When B6N5As (Cm) is calculated with PBE+D3(BJ), the average nearest-neighbor distance at the 3-coordinate As site is 2.031 angstrom. When TaNb4CrN6 (P3m1) (-0.8% uniaxial strain along [11-20]) is calculated with vdW-DF-cx, the electronic density of states near the Fermi level (within about 0.4 eV) is 0.297 states/eV per atom, the strain energy is 1.143 meV/atom and the axial stress under uniaxial loading (tensile positive) is -4.513 GPa. When CuO (P42/mnm) is calculated with DFT (PBEsol), the electronic density of states near the Fermi level (within about 0.2 eV) is 1.006 states/eV per atom. We ran r2SCAN meta-GGA on Rb4MnFe3F12 (Cmmm) and found that its net spin moment is 0.85 μB/atom. We ran DFT (PBE) on CuIn4GaS8 (F-43m) and found that its volume is 21.9 Å³ per atom. When ordered W0.5Mo0.5N (P-3m1) (under uniaxial strain of +3% in the [0001] direction) is calculated with DFT-LDA, the electronic density of states near the Fermi level (within about 0.2 eV) is 0.490 states/eV per atom and the average band velocity magnitude at EF is 6.906 10⁵ m/s. When Hf2N (P42/mnm) (under uniaxial strain of +2% in the [001] direction) is calculated with DFT (PBE), the average strain perpendicular to the loading direction is -0.433 %. When ordered AlP0.5As0.5 (R3m) is calculated with DFT (PBEsol), the static dielectric constant κ is 11.0. When MgZn2O3 (P3m1) (+1.5% equibiaxial strain in (0001), other strain components zero) is calculated with r2SCAN meta-GGA, the strain energy is 5.111 meV/atom and the direction-averaged in-plane stress σip (positive for tension) is 4.638 GPa. When MoNi3 (Pmmn) is calculated with RPBE, the electronic density of states near the Fermi level (within about 0.2 eV) is 0.865 states/eV per atom. When ordered Hf0.25Ti0.75O2 (Immm) is calculated with r2SCAN meta-GGA, the maximum first-shell bond length around titanium is 2.031 angstrom. When ordered InP0.5As0.5 (P-4m2) is calculated with DFT-LDA, the min. optical phonon freq. at Γ (imag. as negative) is 57.01 cm^-1. We ran DFT (PBEsol) on Nb6PtAl (Pm-3) and found that its E_f is -0.33 eV/atom. We ran BLYP on PbSrRu2O6 (Fm-3m) and found that its calculated Eg is 0.00 eV. When wurtzite SiC (-0.75% equibiaxial strain in (0001)) is calculated with DFT-LDA, the min. optical phonon freq. at Γ (imag. as negative) is 260.1 cm^-1. When ordered Ga0.4Al0.6N (I-4m2) (at 6 gigapascals) is calculated with r2SCAN meta-GGA, the me* is 0.29 m0. We ran PET-OMat-S (machine-learned potential) on GaRu2Al (Fm-3m) and found that its longitudinal wave speed cL in a polycrystal is 5.946 km/s, its isotropic aggregate VS is 3.181 km/s and its Debye temperature derived from elastic moduli is 441.9 K. When NbAg5Sn2 (Pmm2) is calculated with vdW-DF-C09, the volume is 18.5 Å³ per atom. As measured, Fe2As (P4/nmm) has an ordered moment of 2.05 μB (for Fe, 290 K, Fe II site). We ran DFT-LDA on Fe2As (P4/nmm) and found that its electronic density of states near the Fermi level (within about 0.2 eV) is 1.113 states/eV per atom, its spin polarization near the Fermi level is -58.47 % and its maximum local spin moment is 2.052 Bohr magnetons. When KLaZr2O6 (P4/mmm) is calculated with SevenNet-0 (machine-learned potential), the volume is 14.6 Å³ per atom. As measured, K2SnCl6 (Fm-3m) has a highest zone-centre phonon of 322 cm⁻¹ (powder, Raman spectroscopy). When cubic K2SnCl6 (Fm-3m) is calculated with PET-MAD-S 1.6 (machine-learned potential) (remark: without LO-TO splitting), the top zone-centre optical mode is 314 cm^-1. We ran DFT (PBE) on Sr2PdO3 (Immm) (remark: without LO-TO splitting) and found that its top zone-centre optical mode is 595 cm^-1. When cubic PbZrO3 is calculated with HSEsol, the calculated Eg^dir is 3.383 eV. Experiment gives unstrained LaVO4 (P21/c) a volume of 13.90 Å³/atom (293 K, diffraction). We ran r2SCAN meta-GGA on tetragonal LaVO4 (+1% equibiaxial strain in (100)) and found that its volume is 15.4 Å³ per atom. When ordered Ge0.5Si0.5O2 (I-4) (+1.2% equibiaxial strain in (110)) is calculated with r2SCAN meta-GGA, the me* is 0.54 m0. When Li12Au4SO11 (Amm2) is calculated with MACE-MPA-0 (machine-learned potential), the volume is 11.7 Å³ per atom. We ran revPBE on a 2D sheet of SrHfTe6 (remark: doubtful) and found that its electron work function is 4.90 eV. We ran DFT-LDA on ilmenite ZnSnO3 (+3% equibiaxial strain in (0001)) and found that its hole effective mass (harmonic mean over directions) is 2.505 m0. We ran rigid-ion Morse (force field) on Ba2ZrTiO6 (P4mm) (remark: doubtful) and found that its volume is 13.8 Å³ per atom. Experimentally, unstrained PtS2 (P-3m1) has a volume of 18.26 Å³/atom (diffraction). When PtS2 (P-3m1) (+2% equibiaxial strain in (0001)) is calculated with MACE-MPA-0+D3(BJ) (machine-learned potential), the volume is 18.3 Å³ per atom. As measured, unstrained Co3Sn2S2 (R-3m) has a volume of 15.54 Å³/atom (diffraction). When shandite-type Co3Sn2S2 (-1% equibiaxial strain in (0001)) is calculated with MACE-MPA-0 (machine-learned potential), the volume is 15.4 Å³ per atom. We ran DFT (PBE) on GeSiN2O (Cm) and found that its E_f is -1.01 eV/atom.